First-principles data

r2SCAN+rVV10 predicts that SiTeSe (C2/m) has a net magnetization of 0.0 μ_B/atom.
r2SCAN predicts that CuGaI₄ (I-4) has an average volume per atom of 38 Å³ per atom. As measured, it has a volume of 35.91 Å³/atom (diffraction).